DFT results

| compound | symmetry | system | theory | result | experiment |
|---|---|---|---|---|---|
| trigonal BeZnSe₂ | P3m1, #156 | - | PBE | lattice parameter along the a axis 3.849 Å; cell length c 6.374 Å | - |
| tetragonal Li₄PbSe₂I₂ | P4/mmm, #123 | - | PBE | lattice parameter along the a axis 4.710 Å; cell length c 11.48 Å | - |
| orthorhombic PdSe₂ | Pbca, #61 | - | r²SCAN+rVV10 | lattice parameter along the a axis 6.203 Å; lattice parameter b 6.204 Å; cell length c 6.208 Å | a = 5.741, b = 5.866, c = 7.691 Å (powder, on the paper's own axes) |
| WSe₂ | - | substitutional vanadium on the W site in a sheet, 1-in-12 replacement | LDA | lattice parameter along the a axis 3.251 Å; thickness between the outermost atoms 3.349 Å; mean dopant-site bond length (CN = 6) 2.456 Å; ΔA_atom/A_atom -0.173 % | - |
| 2H-WTe₂ | P6₃/mmc, #194 | - | rev-vdW-DF2 | lattice parameter along the a axis 3.536 Å; cell length c 14.11 Å; density ρ 9.542 g/cm³; average nearest-neighbor distance 2.737 Å; average interlayer distance d 7.056 Å | WTe2 (orthorhombic, Pmn21): density 9.44 g/cm³ |
| bct Sn | I4/mmm, #139 | - | PBEsol | lattice parameter along the a axis 3.993 Å; cell length c 3.309 Å; density ρ 7.473 g/cm³; average nearest-neighbor distance 3.272 Å; minimum atomic pair distance r_min 3.272 Å | a = 3.182, c = 5.831 Å (diffraction); Sn (white tin, I41/amd): density 7.3 g/cm³ (293 K) |
| monoclinic Mg₃CdO₄ | C2/m, #12 | - | PBE | lattice parameter along the a axis 10.34 Å; lattice parameter b 3.097 Å; cell length c 5.420 Å; density ρ 4.846 g/cm³; average nearest-neighbor distance 2.133 Å; lattice angle β of the conventional cell 100.1 ° | - |
| alpha-cristobalite SiO₂ | - | - | LDA | lattice parameter along the a axis 4.921 Å; cell length c 6.819 Å; density ρ 2.417 g/cm³; average nearest-neighbor distance 1.620 Å; minimum atomic pair distance r_min 1.620 Å | a = 4.97, c = 6.94 Å (low-cristobalite), density 2.26 g/cm³ (cristobalite, X-ray density, phase in fly ash sintered at 1200 C, X-ray diffraction) |
| HfO₂ | - | thin film exposing the (100) face, ~7 Å thick | PBEsol | lattice parameter along the a axis 3.552 Å; lattice parameter b 5.131 Å; average nearest-neighbor distance 2.009 Å; thickness between the outermost atoms 5.670 Å | - |
| tetragonal ZrTi₃NbN₅ | I4mm, #107 | substitutional S on the N site (next to 1 Nb and 5 Ti), dopant: S, 20% | r2SCAN | lattice parameter along the a axis 3.101 Å; cell length c 24.57 Å; mean dopant-site bond length (CN = 6) 2.573 Å; relative change in volume per atom 13.74 % | - |
| trigonal HfZrTiSe₆ | P3m1, #156 | substitutional Sc on the Hf site, 1-in-4 replacement | PBE+D3(BJ) | lattice parameter along the a axis 3.649 Å; cell length c 17.84 Å; mean dopant-site bond length (CN = 6) 2.663 Å; relative change in volume per atom -0.338 % | - |
| monoclinic SnSi₃Ge₄ | Cm, #8 | substitutional B on the Si site (site 2 of 3), dopant: B, 16.7% | r2SCAN | lattice parameter along the a axis 13.23 Å; lattice parameter b 3.898 Å; cell length c 6.861 Å; mean dopant-site bond length (CN = 4) 2.164 Å; relative change in volume per atom -5.039 % | - |